DFT results

r²SCAN predicts that CaTh2Ni2 (space group P-6m2) has a G of 6 GPa and an E-modulus of 17 GPa. PBEsol gives orthorhombic LiMgCoB6 (space group Pmma, No. 51) a G of 126 GPa and an E-modulus of 308 GPa. r2SCAN+U predicts that Na3AgCu4O8 (space group Pmm2) has a G of 23 GPa and an E-modulus of 60 GPa. Experiment gives Hf0.2Ti0.8N (alloy, Fm-3m) a Young's modulus of 447 GPa (film, Berkovich nanoindentation). r²SCAN gives tetragonal ordered Hf0.2Ti0.8N (space group I4/mmm, No. 139) a G of 190 GPa and an E-modulus of 465 GPa. PBEsol predicts that NaLaAl4Si4 (space group P-3m1) has a G of 32 GPa and an E-modulus of 80 GPa. r2SCAN+rVV10 gives Sr2AuTe (space group Cmcm) a G of 18 GPa and an E-modulus of 46 GPa. r²SCAN gives tetragonal ordered AgGa0.5Al0.5Se2 (space group I-4, No. 82) a G of 17 GPa and an E-modulus of 47 GPa. r²SCAN predicts that orthorhombic Mo2IrB6 (space group Cmcm, No. 63) has a G of 242 GPa and an E-modulus of 576 GPa. r²SCAN gives trigonal BeTiN2 (space group P3m1, No. 156) a G of 134 GPa and an E-modulus of 339 GPa. r²SCAN predicts that CsAgAuTaTe4 (space group Ama2) has a G of 6 GPa and an E-modulus of 16 GPa. r²SCAN predicts that cubic Cs2NaAcF6 (space group Fm-3m, No. 225) has a G of 15 GPa and an E-modulus of 38 GPa. r²SCAN gives K2Al4SnTe8 (space group C2) a G of 13 GPa and an E-modulus of 31 GPa.